First-principles data

Q: What does r2SCAN+rVV10 give for InKTe2 in I-4m2?
A: The heat of formation is -0.82 eV atom⁻¹.

Q: What does DFT-r2SCAN give for CoFeGeTi in R-3m?
A: The heat of formation is -0.38 eV atom⁻¹.

Task: estimate the DFT-r2SCAN result for CuS2 in P-3.
Answer: heat of formation -0.07 eV atom⁻¹

Task: estimate the BEEF-vdW against the same mixture result for H6MgY4 in I4/mmm (compare: mixture).
Answer: ΔE vs. competing-phase mixture (BEEF-vdW) 11 meV atom⁻¹

Task: estimate the HSE06+D3 result for MnO4Sb in I4_1/a.
Answer: calculated smallest direct band-gap energy E_g,dir 2.67 eV and theoretical density 6.07 g/cc

Q: What does DFT-r2SCAN give for Mn2Ni2GeTe in P-4m2?
A: The theoretical density is 7.40 g/cc, the energy relative to the most stable decomposition products is 112 meV atom⁻¹, the atomisation energy per atom is 3.94 eV atom⁻¹ and the Fermi-level density of states is 0.29 per eV per atom.

Task: estimate the DFT-r2SCAN result for OsSi3Th2 in Imm2.
Answer: heat of formation -0.74 eV atom⁻¹

Task: estimate the DFT-PBEsol result for KTe3V3 in P-6.
Answer: total magnetic moment per atom 0.23 μB/atom

Q: What does r2SCAN+D3 give for AuI2La2 in R-3m?
A: The cell volume per atom is 36.8 Å^3/atom.

Q: What does DFT-HSE06 give for CaF4Tl2 in Pbam?
A: The calculated band gap is 3.28 eV.

Q: What does DFT-r2SCAN give for sulvanite-type Cu3NbS4?
A: The theoretical density is 4.14 g/cc, the energy relative to the most stable decomposition products is -59 meV atom⁻¹ and the atomisation energy per atom is 4.46 eV atom⁻¹.

Measurements on CdIn2Se4 (P-42m) find a band gap of 1.55 eV (photocurrent spectral response in a photoelectrochemical cell).
Q: What does DD-RSH-CAM with spin-orbit coupling give for alpha-CdIn2Se4?
A: The calculated band gap is 2.07 eV.

Q: What does DFT-r2SCAN give for URhC2 in Pmmn (no spin)?
A: The theoretical density is 12.27 g/cc, the atomisation energy per atom is 6.65 eV atom⁻¹ and the Fermi-level density of states is 0.962 per eV per atom.

Task: estimate the DFT-r2SCAN result for As2CuISb2 in P-1.
Answer: heat of formation -0.06 eV atom⁻¹

Q: What does DFT-HSE06 give for CsORb in Pnma?
A: The calculated smallest direct band-gap energy E_g,dir is 1.97 eV.

Task: estimate the r2SCANh result for CaKSb in P4/nmm.
Answer: total magnetic moment per atom 0.00 μB/atom